Mo₃Pd₂N (P4₁32, cubic)
functional: r2SCAN meta-GGA
volume: 13 Å³/atom
experiment: volume = 13.20 Å³/atom (diffraction)

PbC4NH5S2 (P-1)
functional: r2SCAN meta-GGA
volume: 13 Å³/atom
experiment: volume = 12.70 Å³/atom (diffraction)

CaNiPdO4 (Imma)
functional: r²SCAN+U
volume: 12 Å³/atom

RbPuVCl₆ (P-31c, trigonal)
functional: r²SCAN+U
volume: 33 Å³/atom

Rh₂GeSb (Pmc2₁, orthorhombic)
functional: r2SCAN meta-GGA
volume: 17 Å³/atom

AgPu₄O₁₂ (C2/m, monoclinic)
functional: r2SCAN meta-GGA
volume: 17 Å³/atom

Rb4NaPu3O8 (C2/m)
functional: r²SCAN+U
volume: 18 Å³/atom

Mg₄Co₇Sb₆ (Im-3m, cubic)
functional: r2SCAN meta-GGA
volume: 16 Å³/atom

MgPd2Al (Fm-3m)
functional: r2SCAN meta-GGA
volume: 15 Å³/atom

Hf2W2C3 (C2/m)
functional: r2SCAN meta-GGA
volume: 13 Å³/atom

SrPt2As2 (P21/c)
functional: r2SCAN meta-GGA
volume: 20 Å³/atom

NaCl5 (Cm)
functional: r²SCAN+rVV10
volume: 26 Å³/atom